ordered In$_{0.6}$Al$_{0.4}$Sb in No. 44, (100) face, 4.5 Å thick by HSEsol → calculated band-gap energy 1.78 eV
K$_4$Mg$_4$As$_2$BiSb in No. 107 by DFT-HSE06 → calculated band-gap energy 1.44 eV
V$_2$Nb$_2$B$_3$ in No. 12 by r²SCAN-L → calculated band-gap energy 0.00 eV
Rb2LiAs in Cmcm, (010) surface, 12.3 Å film by DFT-PBEsol → calculated band-gap energy 0.00 eV
ZnBe$_3$O$_4$ in No. 121, (100) face, 8.0 Å thick by HISS → calculated band-gap energy 2.60 eV
Mn$_2$VAs in No. 225 by HSE12 (remark: doubtful) → calculated band-gap energy 0.79 eV
CaSbO$_4$ in No. 2 by DFT (LDA) → calculated band-gap energy 2.41 eV
FeZr$_3$Hf$_3$Se$_2$ in No. 157 by DFT-HSE06 → calculated band-gap energy 0.00 eV
MnNi2 in I41/amd, (001) surface, 16.2 Å film by HSEsol → calculated band-gap energy 0.00 eV
PtZn3 in Pmmn, (100) surface, 6.5 Å film by DFT-HSE06 → calculated band-gap energy 0.00 eV
PtGaGe in F-43m by DFT-HSE06 → calculated band-gap energy 0.00 eV
Ni$_2$LiSi in No. 225 by mBEEF → calculated band-gap energy 0.00 eV
AgSbS$_2$ in No. 62, (100) face, 12.4 Å thick by HISS → calculated band-gap energy 1.57 eV [observed: bulk AgSbS2 (miargyrite, monoclinic, Cc): band gap 1.72 eV (powder, diffuse reflectance spectroscopy)]
Sn$_2$CaTe$_3$ in No. 164, (11-20) face, 8.9 Å thick by HISS → calculated band-gap energy 1.73 eV
Pb5SSe2Te2 in Imm2 by DFT (LDA) → calculated band-gap energy 0.36 eV
WTi3Mo2C6 in C2/m by DFT-r2SCAN → calculated band-gap energy 0.00 eV